Calculated properties

When orthorhombic Hf3NbPd8 (Immm) is calculated with DFT-PBEsol, the bulk modulus B is 188 GPa.
When tetragonal LiHg2BSe4 (I-4) (-1.5% biaxial strain parallel to (001)) is calculated with DFT-PBEsol (remark: without LO-TO splitting), the ω_max(Γ) is 582 1/cm.
When orthorhombic Cu2MnZrS4 (Fmm2) is calculated with DFT-r2SCAN, the transverse acoustic velocity vT in polycrystalline form is 2.016 km s⁻¹ and the θD from the mean sound velocity is 248.9 K.
When cubic CoNi3Si8 (Pm-3m) (under uniaxial strain of -2.25% in the [110] direction) is calculated with BEEF-vdW, the cell volume per atom is 13.1 Å³ per atom.
When cubic Ni3PdSi8 (Pm-3m) is calculated with PET-OMAD-S (machine-learned potential), the transverse acoustic velocity vT in polycrystalline form is 2.538 km s⁻¹ and the θD from the mean sound velocity is 356.3 K.
When rhombohedral NaYSeTe (R3m) (in the NaBiSeTe lattice) is calculated with revPBE0, the calculated band gap Eg is 2.95 eV.
When CaY2InO (P4/mmm) is calculated with DFT-HSE06, the c33 is 127.0 GPa, the c44 is 61.15 GPa, the Poisson's ratio from the Hill-averaged bulk and shear moduli is 0.203, the vL (polycrystal) is 5.330 km s⁻¹, the transverse acoustic velocity vT in polycrystalline form is 3.253 km s⁻¹ and the θD from the mean sound velocity is 381.9 K.
When tetragonal ordered GaP0.6Sb0.4 (I-4m2) (in the In5P3Sb2 lattice) is calculated with DFT-r2SCAN, the average nearest-neighbour interatomic distance is 2.653 angstrom and the mean bond length between the Ga site and its 4 nearest neighbours is 2.672 angstrom.
We ran PBE0 on MnBeZn2O4 (I-42m) and found that its cell volume per atom is 10.7 Å³ per atom.
We ran BEEF-vdW on monoclinic MgHgZnCdTe4 (Cm) and found that its hole effective mass (harmonic mean over directions) is 0.154 m_0.
When trigonal ordered In0.5Ga0.5Se (P3m1) (applied [11-20]–[0001] shear of +1.5%) is calculated with HSE06+D3, the average nearest-neighbour interatomic distance is 2.552 angstrom, the d_min(In–first shell) is 2.606 angstrom and the maximum first-shell In–neighbour separation r_max is 2.622 angstrom.
When tetragonal Zr3Pd4As4 (I-42m) is calculated with HISS, the calculated band gap Eg is 0.75 eV.
When triclinic RbAuSe2O8 (P-1) is calculated with r²SCAN+D3(BJ)-ATM, the calculated lowest direct bandgap is 2.493 eV.
We ran DFT-r2SCAN on ZnScInSSe3 (P1) and found that its lowest zone-centre optic mode frequency (negative when imaginary) is 67.01 1/cm, its average electronic part of the relative permittivity is 5.933 and its zero-frequency electronic refractive index (directional average) is 2.436.
We ran r²SCAN+rVV10 on tetragonal LiInS2 (I4/mcm) (remark: doubtful: it includes the strain energy of another functional's geometry) and found that its formation energy per atom is -0.97 eV/atom.
When orthorhombic SrZnO2 (Pnma) (external pressure of 12 GPa) is calculated with DFT-HSE06, the maximum first-shell Zn–neighbour separation r_max is 2.119 angstrom and the volume change is -11.49 %.
We ran DFT-PBEsol on Ag2Ru5 (I4/mmm) (on the lattice of Ag2Cu5) and found that its average nearest-neighbour interatomic distance is 2.547 angstrom and its mean first-shell distance ⟨R⟩ for the Ru site is 2.670 angstrom.
We ran AM05 on rhombohedral Ca2TlIO6 (R3) and found that its lowest zone-centre optic mode frequency (negative when imaginary) is 63.85 1/cm.
We ran TPSS on Sc2InAlN4 (Cmmm) (remark: doubtful: it includes the strain energy of another functional's geometry) and found that its formation energy per atom is -1.18 eV/atom.
When BaPdSb2 (Cmcm) is calculated with DFT-PBEsol, the a is 4.861 angstrom, the unit-cell edge length b is 18.45 angstrom, the unit-cell edge length c is 4.889 angstrom, the ρ is 7.381 g/cm^3 and the average nearest-neighbour interatomic distance is 2.891 angstrom. When it is measured, a = 4.877, b = 18.583, c = 4.889 Å (X-ray diffraction, on the paper's own axes).
When trigonal FrLi3S2 (P-3m1) is calculated with PET-MAD-S 1.6 (machine-learned potential), the c44 is 4.94 GPa, the Poisson's ratio from the Hill-averaged bulk and shear moduli is 0.310, the vL (polycrystal) is 2.093 km s⁻¹, the transverse acoustic velocity vT in polycrystalline form is 1.099 km s⁻¹ and the θD from the mean sound velocity is 113.6 K.
When LaAuCdSb2 (P3m1) (on the lattice of LaAuZnSb2) is calculated with DFT-PBEsol, the lowest zone-centre optic mode frequency (negative when imaginary) is 50.05 1/cm.
When rhombohedral ordered Ga0.5In0.5S (R3m) is calculated with DFT (LDA), the formation energy per atom is -0.50 eV/atom.
When tetragonal ScTiV2P2 (I4mm) is calculated with PET-OMAD-S (machine-learned potential), the formation energy per atom is -1.12 eV/atom.